DFT results

- Li2CN2 (space group I4/mmm): PBEsol (remark: doubtful) average κL at room temperature 15.52 W/m·K, lattice thermal conductivity κL along c at room temperature 13.33 W/m·K, Tr(κL)/3 at room temperature with zero isotopic mass variance 15.79 W/m·K
- InGaN2 (space group R-3m): optB86b-vdW (remark: doubtful) directionally averaged hole effective mass (harmonic mean) 0.615 mₑ
- alpha-Sn (space group Fd-3m), +0.8% biaxial strain in the (110) plane: PBEsol longitudinal wave speed cL in a polycrystal 3.519 km s⁻¹, S-wave velocity of the polycrystalline material 1.976 km s⁻¹, Debye temperature ΘD from the average sound velocity 199.5 K; vs experimental value: unstrained Sn (I41/amd): longitudinal speed of sound 3.32 km/s (293 K, isotropic solid), transverse speed of sound 1.7 km/s (approximate); unstrained Sn (gray, Fd-3m): Debye temperature 210 K
- MgO (space group Fm-3m), at 1.5 GPa: PBE volume per atom 9 Å3/atom; vs experimental value: MgO (Fm-3m) at ambient pressure: volume 9.34 Å³/atom (300 K, diffraction)
- Ca2PI (space group R-3m): PBEsol+D3(BJ) directionally averaged hole effective mass (harmonic mean) 0.644 mₑ
- NaAu2Sb (space group Fm-3m): SevenNet-l3i5 (machine-learned potential) volume per atom 21 Å3/atom
- CaTl3 (space group Pm-3m): PBEsol heat of formation -0.3 eV/atom
- Pt (space group Fm-3m): vdW-DF2 volume per atom 18 Å3/atom; vs experimental value: volume 15.09 Å³/atom (diffraction)